First-principles data

1. In2Al6Sb5As3 in P3m1, -1.5% biaxial strain in the (0001) plane: DFT (PBEsol) strain energy 4.796 meV atom⁻¹, mean in-plane stress (negative in compression) -1.846 GPa
2. monoclinic Ag$_{2}$S$_{2}$SiTe$_{2}$Zn in Pm, monoclinic: r2SCAN meta-GGA V/N 24.9 Å³/atom
3. CsPb2F5 in I4/mmm: DD-r²SCANH calculated lowest direct bandgap 6.266 eV
4. cubic SiZn$_{2}$ in Fm$\bar{3}$m, cubic: DFT (PBEsol) enthalpy of formation 0.11 eV atom⁻¹
5. Ni2CrAl3O8 in R-3m: rigid-ion Morse (force field) bulk modulus B 214 GPa
6. AsCl5 in P63/mmc: HSE06+D3 volumetric mass density 2.301 g/cm3, mean nearest-neighbor separation 2.165 angstrom, a-axis length 7.351 angstrom, cell length c 7.776 angstrom, ⟨d$_{NN}$⟩ (As site, 5-fold coordination) 2.170 angstrom
7. TiNbW2Al12 in Pmmm, uniaxial strain ε = +1.5% along [100]: HSE06 hybrid DFT V/N 15.3 Å³/atom
8. orthorhombic As$_{3}$GaSnZn in Imm2, orthorhombic: DFT (PBEsol) shear modulus (VRH average) 33.84 GPa, VRH Young's modulus 86.06 GPa, Poisson's ratio ν$_{H}$ in the Hill approximation 0.272, polycrystalline P-wave velocity 4.451 km/s, isotropic aggregate V$_{S}$ 2.492 km/s, Debye temperature from elastic constants 285.1 K
9. trigonal B$_{2}$Nb$_{3}$Sn$_{2}$Ti in P3m1, trigonal: PET-OMAD-S (machine-learned potential) V/N 16.0 Å³/atom
10. tetragonal Bi$_{4}$Mg$_{2}$Pt$_{4}$TiZr in I$\bar{4}$, tetragonal: SevenNet-l3i5 (machine-learned potential) bulk modulus B 95 GPa
11. CdPb2SnTe3S in Pm: HSE06 hybrid DFT calculated bandgap energy 0.18 eV
12. NbSbO5 in P4/nmm: r2SCAN meta-GGA enthalpy of formation -2.08 eV atom⁻¹
13. Hf2SiGeO8 in Cmmm: MACE-MPA-0 (machine-learned potential) shear modulus (VRH average) 115.6 GPa, VRH Young's modulus 293.4 GPa, Poisson's ratio ν$_{H}$ in the Hill approximation 0.269, polycrystalline P-wave velocity 6.943 km/s, isotropic aggregate V$_{S}$ 3.901 km/s, Debye temperature from elastic constants 587.0 K
14. orthorhombic Co$_{4}$Ga$_{3}$V in Cmcm, orthorhombic, at 10 GPa: DFT (PBEsol) d$_{max}$ from V to its first coordination shell 2.442 angstrom, ΔV/V -4.237 %
15. trigonal F$_{6}$K$_{2}$Mo in P$\bar{3}$m1, trigonal: r2SCAN meta-GGA (remark: doubtful: the cells may be in different spin or electronic states, so their differences needn't come from the stated change) n at 193 nm 1.938
16. Mg3MoN3 in Cmcm, +0.8% biaxial strain in the (001) plane: rSCAN near-Fermi-level density of states (DOS, window half-width ≈ 0.4 eV) 0.094 states/eV per atom
17. hexagonal Br$_{3}$RbTi in P6$_{3}$/mmc, hexagonal, (11$\bar{2}$0) biaxial strain, ε = -2.4%: DFT (PBEsol) a-axis length 7.469 angstrom, cell length c 5.637 angstrom, volumetric mass density 4.449 g/cm3, mean nearest-neighbor separation 2.798 angstrom, shortest Rb nearest-neighbour distance 3.509 angstrom, d$_{max}$ from Rb to its first coordination shell 3.866 angstrom [experimental value: unstrained Br3RbTi (P63/mmc): a = 7.527, c = 6.316 Å (experimental cell quoted from ICSD 154257)]
18. MnAu4Mg3 in I4/mmm: r2SCAN meta-GGA V/N 17.2 Å³/atom
19. monoclinic As$_{2}$N$_{2}$Nb$_{3}$Ta in Cm, monoclinic: r2SCAN meta-GGA ⟨d$_{NN}$⟩ (N site, 6-fold coordination) 2.300 angstrom
20. trigonal BInP$_{2}$ in P3m1, trigonal, (0001) biaxial strain, ε = +1.5%: r2SCAN meta-GGA V/N 18.6 Å³/atom
21. orthorhombic CoNiZr in Cmcm, orthorhombic, fixed TaCoNi cell: DFT (PBEsol) near-Fermi-level density of states (DOS, window half-width ≈ 0.2 eV) 0.787 states/eV per atom, shear modulus (VRH average) 70.38 GPa, VRH Young's modulus 193.8 GPa, Poisson's ratio ν$_{H}$ in the Hill approximation 0.377, polycrystalline P-wave velocity 6.226 km/s, isotropic aggregate V$_{S}$ 2.771 km/s
22. hexagonal RuB (ruthenium monoboride) in P$\bar{6}$m2, hexagonal: HSE06 hybrid DFT near-Fermi-level density of states (DOS, window half-width ≈ 0.2 eV) 0.189 states/eV per atom, average v$_{F}$ 9.504 10⁵ m/s
23. trigonal BaCu$_{2}$P$_{2}$Sn in P$\bar{3}$m1, trigonal: rSCAN near-Fermi-level density of states (DOS, window half-width ≈ 0.2 eV) 0.249 states/eV per atom
24. monoclinic LaNbO$_{6}$Sr$_{2}$ in C2/m, monoclinic: DD-r²SCANH calculated lowest direct bandgap 5.676 eV